Calculated properties

compound, symmetry, system, theory, result, experimental value
LiVPt₂, P4/mmm, -, HSE06, DOS within ~0.2 eV of EF 0.448 states/eV per atom; mean carrier speed at the Fermi energy 7.273 10⁵ m/s, -
Ir₂Rh₄Al₃Sn₃, Pmmm, -, HSE06, calculated electronic band gap 0.00 eV, -
antiperovskite Ca₃SnO, Pm-3m, +1.5% uniaxial strain along [111], HSE06, cell length a 4.850 Å; ρ 3.712 g/cm3; mean nearest-neighbour distance 2.622 Å; shortest Sn nearest-neighbour distance 3.409 Å; longest Sn bond length in the first coordination shell 3.449 Å; mean transverse strain ε_trans -0.221 %, "unstrained Ca3SnO (Pm-3m): a = 4.827 Å (single crystal, 295 K, single-crystal X-ray diffraction)"
BaAt₂, P-3m1, -, rev-vdW-DF2, mh* (harmonic average over directions) 0.584 m_e; shear modulus (VRH average) 4.49 GPa; Young's modulus E in the Hill approximation 11.76 GPa; elastic tensor component C11 18.96 GPa; elastic tensor component C12 6.41 GPa, -